First-principles data

Hg4SeS3 in Pmn21; HSEsol; calculated direct band gap 0.23 eV; calculated band gap in the presence of spin-orbit coupling 0.21 eV; D_calc 7.85 g/cm3; E_hull (compound itself excluded from the hull) 4 meV atom⁻¹
monoclinic Zn3Te2Se in Cc, monoclinic; DFT-HSE06; calculated direct band gap 2.22 eV
PbAuO2 in P-1; DFT-HSE06; calculated direct band gap 1.91 eV; calculated band gap in the presence of spin-orbit coupling 1.26 eV
orthorhombic BiYTe in Pnma, orthorhombic; DFT-HSE06; calculated direct band gap 0.97 eV
monoclinic Ga2CaAs2 in P2/m, monoclinic; DFT-HSE06; calculated direct band gap 1.04 eV
wurtzite zinc selenide in P63mc, hexagonal; DFT-HSE06; calculated direct band gap 2.38 eV; calculated band gap in the presence of spin-orbit coupling 2.24 eV; D_calc 5.17 g/cm3; E_hull (compound itself excluded from the hull) -536 meV atom⁻¹; vs experiment: band gap 2.8 eV (wurtzite, 0 K, direct), band gap 2.83 eV (wurtzite), density 5.26 g/cm³ (wurtzite, 300 K)
rhombohedral InScO3 in R-3, rhombohedral; DFT-HSE06; calculated direct band gap 5.09 eV
tetragonal ordered PbZr0.5Ti0.5O3 in P4mm, tetragonal; DFT-HSE06; calculated direct band gap 3.94 eV
SmBi3S6 in P21/m; DFT-HSE06 (remark: 4f levels left out); calculated direct band gap 1.96 eV
tetragonal La2GeTe4 in I-42d, tetragonal; DFT-HSE06; calculated direct band gap 1.31 eV
Cu3AsS4 in I-42m; DFT-HSE06; calculated direct band gap 0.88 eV; calculated band gap in the presence of spin-orbit coupling 0.71 eV; vs experiment: band gap 1.2 eV
monoclinic Ga4CdAs4S in Cm, monoclinic; r²SCANh; calculated direct band gap 1.49 eV; calculated band gap in the presence of spin-orbit coupling 1.42 eV; D_calc 5.20 g/cm3; E_hull (compound itself excluded from the hull) 25 meV atom⁻¹
monoclinic Dy3SbO3 in C2/m, monoclinic; DFT-HSE06 (remark: 4f levels left out); calculated direct band gap 1.46 eV
orthorhombic BeCdSe2 in Pna21, orthorhombic; DFT-HSE06; calculated direct band gap 2.82 eV
triclinic InSe3 in P1, triclinic; DFT-HSE06; calculated direct band gap 1.54 eV
tetragonal SnHgCuAgS4 in I-4, tetragonal; DFT-HSE06; calculated direct band gap 0.83 eV; calculated band gap in the presence of spin-orbit coupling 0.81 eV; D_calc 5.55 g/cm3; E_hull (compound itself excluded from the hull) 4 meV atom⁻¹
tetragonal MgAg2SiTe4 in I-4, tetragonal; r²SCANh; calculated direct band gap 1.88 eV; calculated band gap in the presence of spin-orbit coupling 1.69 eV; D_calc 5.18 g/cm3; E_hull (compound itself excluded from the hull) 3 meV atom⁻¹
Mg2HgZnSe4 in I-42m; DFT-HSE06; calculated direct band gap 2.09 eV; calculated band gap in the presence of spin-orbit coupling 1.96 eV; D_calc 5.00 g/cm3; E_hull (compound itself excluded from the hull) 11 meV atom⁻¹
monoclinic InZnAgSe3 in Cm, monoclinic; DFT-HSE06; calculated direct band gap 0.92 eV; calculated band gap in the presence of spin-orbit coupling 0.90 eV; D_calc 5.49 g/cm3; E_hull (compound itself excluded from the hull) 19 meV atom⁻¹
monoclinic CdEr4S7 in Cm, monoclinic; DFT-HSE06 (remark: 4f levels left out); calculated direct band gap 2.35 eV
orthorhombic silicon diarsenide in Pbam, orthorhombic; DFT-HSE06; calculated direct band gap 1.68 eV; calculated band gap in the presence of spin-orbit coupling 1.54 eV
Ba3ThTe7 in Imm2; DFT-HSE06; calculated direct band gap 0.75 eV
Rb2Bi4Se7 in P21/m; DFT-HSE06; calculated direct band gap 1.19 eV
triclinic ZrBi6O12 in P1, triclinic; DFT-HSE06; calculated direct band gap 2.61 eV; D_calc 8.94 g/cm3; E_hull (compound itself excluded from the hull) 57 meV atom⁻¹